{"compound": "rutile WO2", "space_group": "P42/mnm", "method": "PW91", "electronic density of states near the Fermi level (within about 0.2 eV) [states/eV per atom]": 0.269}
{"compound": "body-centered cubic cobalt metal", "method": "GGA-PBE", "electronic density of states near the Fermi level (within about 0.2 eV) [states/eV per atom]": 1.501, "mean Fermi speed [10⁵ m/s]": 3.248, "spin polarisation of the electronic states near the Fermi level [%]": -80.12, "largest atomic spin magnetic moment [Bohr magnetons]": 1.862, "lab value": "Co (Im-3m): ordered moment 1.7 μB (film, for Co)"}
{"compound": "rock-salt scandium monobismuthide", "space_group": "Fm-3m, No. 225", "system": "uniaxial strain ∥ [111]: +1%", "method": "GGA-PBE", "electronic density of states near the Fermi level (within about 0.2 eV) [states/eV per atom]": 0.196, "mean Fermi speed [10⁵ m/s]": 6.413, "energy relative to the unstrained structure [meV/atom]": 0.499, "σ (uniaxial, tension positive) [GPa]": 0.574}
{"compound": "CuSnO2", "space_group": "P4mm", "system": "+3% uniaxial strain along [100]", "method": "PBE+D3(BJ)", "electronic density of states near the Fermi level (within about 0.2 eV) [states/eV per atom]": 0.478, "mean Fermi speed [10⁵ m/s]": 3.173, "σ (uniaxial, tension positive) [GPa]": 3.097}
{"compound": "cubic NbZn₂", "space_group": "Fd-3m, No. 227", "method": "r²SCAN", "remark": "doubtful", "electronic density of states near the Fermi level (within about 0.2 eV) [states/eV per atom]": 0.347}
{"compound": "Al2Cu", "space_group": "I4/mmm", "method": "GGA-PBEsol", "electronic density of states near the Fermi level (within about 0.2 eV) [states/eV per atom]": 0.364}
{"compound": "Zn2LaTaN4", "space_group": "I-4m2", "method": "WC", "electronic density of states near the Fermi level (within about 0.2 eV) [states/eV per atom]": 0.022}
{"compound": "AuCu3-type ScIn₃", "method": "vdW-DF-C09", "electronic density of states near the Fermi level (within about 0.2 eV) [states/eV per atom]": 0.510, "mean Fermi speed [10⁵ m/s]": 5.818}
{"compound": "Ge₂Sb₂S₅", "system": "sheet, lattice fixed to that of Ge₂Al₂S₅", "method": "GGA-PBEsol", "electronic density of states near the Fermi level (within about 0.2 eV) [states/eV per atom]": 0.100}
{"compound": "trigonal ordered Ge₀.₅Si₂Sn₀.₅C₂", "space_group": "P3m1, No. 156", "system": "external pressure of 2 GPa", "method": "GGA-PBE", "remark": "doubtful", "electronic density of states near the Fermi level (within about 0.2 eV) [states/eV per atom]": 0.187}
{"compound": "monoclinic Ni₃Sn₄", "space_group": "C2/m, No. 12", "system": "-3% biaxial (100) strain at constant perpendicular cell length", "method": "GGA-PBEsol", "electronic density of states near the Fermi level (within about 0.2 eV) [states/eV per atom]": 0.358, "energy relative to the unstrained structure [meV/atom]": 29.60, "average in-plane normal stress (+ tensile, − compressive) [GPa]": -9.701}
{"compound": "orthorhombic titanium monosilicide (TiSi)", "space_group": "Cmmm, No. 65", "method": "rSCAN", "electronic density of states near the Fermi level (within about 0.2 eV) [states/eV per atom]": 0.522}
{"compound": "hexagonal AgAl", "space_group": "P-6m2, No. 187", "system": "(0001) biaxial strain, ε = +0.8%", "method": "DFT-LDA", "electronic density of states near the Fermi level (within about 0.2 eV) [states/eV per atom]": 0.245, "mean Fermi speed [10⁵ m/s]": 9.680, "energy relative to the unstrained structure [meV/atom]": 0.986, "average in-plane normal stress (+ tensile, − compressive) [GPa]": 1.078}
{"compound": "tetragonal Ba₂Mn₃As₂O₂", "space_group": "I-4m2, No. 119", "system": "ε = -3% along [110], all other strain components zero", "method": "revPBE", "electronic density of states near the Fermi level (within about 0.2 eV) [states/eV per atom]": 0.366, "largest atomic spin magnetic moment [Bohr magnetons]": 3.938}
{"compound": "hexagonal Zr₃Cu₄Pb₂", "space_group": "P-62m, No. 189", "method": "TPSS", "electronic density of states near the Fermi level (within about 0.2 eV) [states/eV per atom]": 0.448}
{"compound": "monoclinic PtNi₃Si₄", "space_group": "Pm, No. 6", "system": "uniaxial strain ∥ [010]: +1.5%", "method": "GGA-PBE", "electronic density of states near the Fermi level (within about 0.2 eV) [states/eV per atom]": 0.289, "energy relative to the unstrained structure [meV/atom]": 1.100, "σ (uniaxial, tension positive) [GPa]": 1.861}
{"compound": "hexagonal CoCu", "space_group": "P-6m2, No. 187", "method": "GGA-PBE", "electronic density of states near the Fermi level (within about 0.2 eV) [states/eV per atom]": 0.981, "mean Fermi speed [10⁵ m/s]": 3.279, "spin polarisation of the electronic states near the Fermi level [%]": -65.78, "largest atomic spin magnetic moment [Bohr magnetons]": 1.608}
{"compound": "trigonal InB₃N₂P₂", "space_group": "P3m1, No. 156", "method": "DFT-LDA", "electronic density of states near the Fermi level (within about 0.2 eV) [states/eV per atom]": 0.219}
{"compound": "cubic Ru₃SnC", "space_group": "Pm-3m, No. 221", "system": "lattice fixed to that of Mn₃SnC", "method": "optB86b-vdW", "electronic density of states near the Fermi level (within about 0.2 eV) [states/eV per atom]": 0.244}
{"compound": "tetragonal FeCo₃PdNi₃", "space_group": "P-4m2, No. 115", "method": "GGA-PBEsol", "electronic density of states near the Fermi level (within about 0.2 eV) [states/eV per atom]": 1.120, "spin polarisation of the electronic states near the Fermi level [%]": -69.48, "largest atomic spin magnetic moment [Bohr magnetons]": 2.580}
{"compound": "hexagonal WNbP₂Br₂", "space_group": "P-6m2, No. 187", "method": "GGA-PBE", "electronic density of states near the Fermi level (within about 0.2 eV) [states/eV per atom]": 0.711}
{"compound": "Hf4W3", "space_group": "Imm2", "system": "on the lattice of Hf4Nb3", "method": "DFT-LDA", "electronic density of states near the Fermi level (within about 0.2 eV) [states/eV per atom]": 1.125}
{"compound": "orthorhombic LaNbCoAu", "space_group": "Amm2, No. 38", "system": "lattice fixed to that of LaZrCoAu", "method": "r²SCAN", "electronic density of states near the Fermi level (within about 0.2 eV) [states/eV per atom]": 0.977, "mean Fermi speed [10⁵ m/s]": 2.792}
{"compound": "PbSi6C", "space_group": "P1", "method": "r2SCAN+rVV10", "electronic density of states near the Fermi level (within about 0.2 eV) [states/eV per atom]": 0.186}